Simulation summary

| Compound | Symmetry | Case | Theory | Remark | Result | expt. |
|---|---|---|---|---|---|---|
| GaGeSe | R-3m | neutral antisite Ga on the Ge sublattice, 24-atom supercell, referenced to the pure elements | r²SCAN+D3(BJ) | - | defect formation energy 0.5 eV | - |
| AuSnAs | P3m1 | Bi substitutional on Sn, site fraction 1/9 | GGA-PBEsol | - | density of states within about 0.4 eV of the Fermi level 0.518 states/eV per atom | - |
| RhNi4Cu4 | I4/mmm | (110)-oriented surface, 10.7-Å-thick slab | r²SCAN+rVV10 | - | density of states within about 0.2 eV of the Fermi level 0.994 states/eV per atom; spin polarisation near the Fermi level -59.75 %; largest spin moment on one atom 0.848 μB | - |
| MgAgCu2 | - | film with its surfaces parallel to the (100) planes, approximately 10 Å in thickness, {110}-oriented in the parent tetragonal frame, indium in place of the outermost silver | r²SCAN | - | density of states within about 0.2 eV of the Fermi level 0.297 states/eV per atom | - |
| L12 Fe3Ge | - | Ir substitutional on Fe, site fraction 1/24 | r²SCAN+rVV10 | doubtful | net spin moment of the cell 61.21 μB | - |
| LaNiAu2 | Cmcm | - | HISS | - | density of states within about 0.2 eV of the Fermi level 0.370 states/eV per atom | - |
| B-vanadium(V) oxide | C2/c | Pt substitutional on vanadium, site fraction 1/8 | GGA-PBEsol | - | net spin moment of the cell 1 μB; largest spin moment on one atom 0.234 μB | - |
| OsIn3 | P42/mnm | - | HSE | - | onset of strong absorption (10 per μm) 1.471 eV; reflectance at 589 nm 41.64 %; refractive index at 589 nm 4.396; extinction coefficient at 589 nm 1.006; refractive index at 193 nm 1.215; extinction coefficient at 193 nm 2.792 | - |
| CdZnGe2O6 | C2/c | - | GGA-PBEsol | - | shear modulus (Hill average) 35.79 GPa; Young's modulus (Hill average) 93.95 GPa; Poisson's ratio (Hill average) 0.313; longitudinal speed of sound in a polycrystal 4.966 km/s; transverse speed of sound in a polycrystal 2.593 km/s | - |
| TiTaNi2Si2 | Amm2 | (010)-oriented surface, 3.9-Å-thick slab | LDA | - | density of states within about 0.2 eV of the Fermi level 1.143 states/eV per atom | - |
| CoNi4 | I4/m | - | MACE-MPA-0 (machine-learned potential) | - | bulk modulus 219 GPa | - |
| MgS | I-43m | - | HSEsol | - | volume 28 Å³ per atom | MgS (Fm-3m): volume = 17.61 Å³/atom (diffraction) |
| In2Ga4Te5Se | Cm | 2D sheet, 1 layer thick | mTASK | doubtful | ionization potential 5.2 eV | - |
| Nb4FeP | P4/mcc | - | HSE | - | density of states within about 0.4 eV of the Fermi level 0.635 states/eV per atom | - |
| BaRh6Si4 | P-6m2 | - | WC | - | density of states within about 0.4 eV of the Fermi level 0.373 states/eV per atom | - |
| Sc6Sn2Si | P31m | Y substituting for Sc (12-fold site), 1 in 18 | GGA-PBEsol | - | density of states within about 0.4 eV of the Fermi level 1.327 states/eV per atom | - |
| Cu2Hg4Al2TeSe7 | Pm | - | LDA | - | computed band gap 0.0 eV | - |
| SrIr2As2 | I4/mmm | Al substitutional on As, site fraction 1/10 | GGA-PBEsol | - | substitution energy -0.4 eV | - |
| Si4Ge3Sn | Pmm2 | neutral Sn vacancy, 32 atoms/cell | GGA-PBEsol | - | computed gap between filled and empty levels 0.000 eV | - |
| Mg5Y | R32 | neutral C interstitial, 24 atoms/cell | r²SCAN | - | largest shift of a host atom 0.146 Å | - |
| MgPd3Au3 | P6_3/m | Cu substitutional on Pd, site fraction 1/12 | rMS-RPBEl | doubtful: it includes the strain energy of another functional's geometry | substitution energy 0.3 eV | - |
| HfVS2Te2 | P2/m | As substituting for Te, 1 in 8 | HSE06+D3(BJ) | doubtful: it includes the strain energy of another functional's geometry | substitution energy 1.3 eV | - |
| CdSnS2 | P6_3mc | - | SevenNet-l3i5 (machine-learned potential) | - | energy of formation -0.4 eV per atom | - |
| MoPtPdNi | P4mm | - | GGA-PBEsol | - | bulk modulus 250 GPa | - |
| SrNbNO2 | I4cm | - | GGA-PBEsol | - | energy of formation -2.4 eV per atom | - |
| SrTcO3 | C2/m | (100)-oriented surface, 6.1-Å-thick slab | HISS | - | computed smallest direct gap 2.431 eV | - |
| perovskite strontium ferrate(IV) | - | Ge substitutional on Fe, Ge doping level: 25% | r²SCAN | - | density of states within about 0.4 eV of the Fermi level 0.111 states/eV per atom; net spin moment of the cell 12 μB; largest spin moment on one atom 3.360 μB | - |
| HfNb5C4 | C2/m | - | mBEEF | - | computed band gap 0.0 eV | - |
| Ti2SiGe3 | C222 | neutral antisite Ge on the Si sublattice, 36 atoms/cell | LDA | - | density of states within about 0.4 eV of the Fermi level 0.396 states/eV per atom | - |
| YPd2Au8 | C2/m | (100)-oriented surface, 14.4-Å-thick slab | MGGAC | - | computed band gap 0.0 eV | - |
| MgGaAlSe2Te2 | P1 | Bi substitutional on Se (site 1 of 2), site fraction 1/10 | r²SCAN+D3(BJ) | - | net spin moment of the cell 1 μB; largest spin moment on one atom 0.310 μB | - |
| SbInSeTe2 | R3m | sheet, 2 layers | LDA | - | cleavage energy 0.3 J/m² | - |